Simulation summary

formula & space group & case & theory & atomic volume [Å3/atom] & experiment \\
\hline
SrCaSn & Pnma & - & DFT-r2SCAN & 35.0 & volume = 35.12 Å³/atom (diffraction) \\
Cu$_2$InSe$_2$S & Cmc2$_1$, no. 36 & - & DFT-r2SCAN & 21.9 & - \\
K$_2$ZrO$_3$ & Pnma, no. 62 & - & DFT-r2SCAN & 17.8 & volume = 18.20 Å³/atom (diffraction) \\
Zn$_2$As$_2$O$_7$ & C2/m, no. 12 & - & DFT-r2SCAN & 11.9 & Zn2As2O7 (C2/c): volume = 12.13 Å³/atom (240 K, diffraction) \\
HfTa$_5$Mo$_6$ & Immm, no. 71 & - & DFT-r2SCAN & 16.9 & - \\
MnSnF$_6$ & R$\bar{3}$, no. 148 & - & r2SCAN+U & 14.5 & volume = 14.93 Å³/atom (diffraction) \\
MnAu & P4/mmm & - & DFT-r2SCAN & 16.4 & - \\
La$_2$CoH$_6$ & Fm$\bar{3}$m, no. 225 & - & DFT-r2SCAN & 11.0 & - \\
Cu$_2$FeO$_4$ & Imma, no. 74 & - & r2SCAN+U+rVV10 & 10.1 & - \\
O3-NaScO$_2$ & - & - & DFT-r2SCAN & 11.6 & volume = 11.77 Å³/atom (diffraction) \\
CaMnSb$_2$ & P4/nmm, no. 129 & - & DFT-r2SCAN & 26.1 & - \\
pilsenite (Bi$_4$Te$_3$) & - & - & r2SCAN+D4 & 35.0 & volume = 34.22 Å³/atom (diffraction) \\
MgFe(CO$_3$)$_2$ & R$\bar{3}$, no. 148 & - & DFT-r2SCAN & 9.5 & - \\
BaNi2Cu3 & Cmcm & - & DFT-r2SCAN & 16.5 & - \\
K$_2$Ca$_3$I$_8$ & C2/m, no. 12 & - & r2SCAN+rVV10 & 44.4 & - \\
Tc$_3$Ir & P6$_3$/mmc, no. 194 & - & DFT-r2SCAN & 14.1 & - \\
RaCd$_2$P$_2$ & P$\bar{3}$m1, no. 164 & - & r2SCAN+rVV10 & 26.4 & - \\
RbPb$_2$F$_5$ & Immm, no. 71 & - & r2SCAN+rVV10 & 18.2 & - \\
YPdBi & P6$_3$/mmc, no. 194 & no spin & DFT-r2SCAN & 24.1 & - \\
SrIr$_4$Si$_3$ & P4/mmm, no. 123 & - & DFT-r2SCAN & 16.6 & - \\
HfTa$_2$B$_6$ & P6/mmm, no. 191 & - & DFT-r2SCAN & 9.3 & - \\
Ag$_3$BiTe$_4$ & C2/m, no. 12 & - & r2SCAN+rVV10 & 27.2 & - \\
Ti3CuO & Cmcm & - & DFT-r2SCAN & 13.0 & - \\
Ruddlesden–Popper Sr$_3$V$_2$O$_7$ & - & - & r2SCANh & 12.5 & - \\
LuGa & Cmcm & - & DFT-r2SCAN & 22.1 & - \\
Zr$_5$Ru$_{19}$P$_{12}$ & P$\bar{6}$2m, no. 189 & no spin & DFT-r2SCAN & 14.2 & - \\
Hg$_3$Se$_2$F$_2$ & I2$_1$3, no. 199 & - & r2SCAN+rVV10 & 20.4 & - \\
NiV$_9$O$_{15}$ & P$\bar{1}$, no. 2 & - & DFT-r2SCAN & 9.9 & - \\
eta-carbide-type W$_3$Co$_3$N & - & - & DFT-r2SCAN & 11.9 & - \\
ScMg2Zn & I4/mmm & - & DFT-r2SCAN & 20.1 & - \\
Ta$_5$GaB$_2$ & I4/mcm, no. 140 & - & DFT-r2SCAN & 14.2 & - \\
KSc2F7 & Cmmm & - & DFT-r2SCAN & 14.0 & - \\